Simulation summary

## Bi3O4Cl (space group P2/c)
HSE06 results
calculated least direct gap: 3.59 eV
calculated band gap with spin-orbit coupling: 3.27 eV
measured: Bi3O4Cl (C2/c): band gap 3.16 eV (powder, optical absorption edge)

## BeSi4Te (space group P3m1)
HSE06 results
calculated least direct gap: 1.70 eV
calculated band gap with spin-orbit coupling: 0.91 eV

## Sn4In7Zn4MoSb15I (space group P1)
HSE06 results
calculated least direct gap: 0.63 eV

## WLa2O6 (space group Fddd)
HSE06 results
calculated least direct gap: 3.98 eV

## MgNiGeO4 (space group Imma)
HSE06 results
calculated least direct gap: 4.15 eV

## Zr2CuN3 (space group R-3m)
HSE06 results
calculated least direct gap: 2.55 eV
calculated band gap with spin-orbit coupling: 2.35 eV

## TaAgF8 (space group Pbcn)
HSE06 results
calculated least direct gap: 2.87 eV
calculated band gap with spin-orbit coupling: 2.88 eV

## Bi2Ba5Te2 (space group Cmcm)
HSE06 results
calculated least direct gap: 0.71 eV
calculated band gap with spin-orbit coupling: 0.44 eV

## Mg3CaSe4 (space group P-3m1)
HSE06 results
calculated least direct gap: 3.39 eV
calculated band gap with spin-orbit coupling: 2.97 eV

## ordered Bi2Te0.5Se2.5 (space group P-3m1)
HSE06 results
calculated least direct gap: 0.92 eV

## Bi2PbO4 (space group Cmcm)
HSE06 results
calculated least direct gap: 2.48 eV

## Sc2BaTe4 (space group Pnma)
HSE06 results
calculated least direct gap: 1.10 eV

## Bi2Te3 (space group R-3m)
HSE06 results
calculated least direct gap: 1.38 eV
measured: smallest direct gap 0.18 eV

## AlCdSbSe (space group R3m)
HSE06 results
calculated least direct gap: 1.27 eV

## Sn11Ni10K18O40 (space group P1)
r²SCAN+U results
calculated least direct gap: 2.84 eV

## AlMgGeN3 (space group Cc)
HSE06 results
calculated least direct gap: 4.55 eV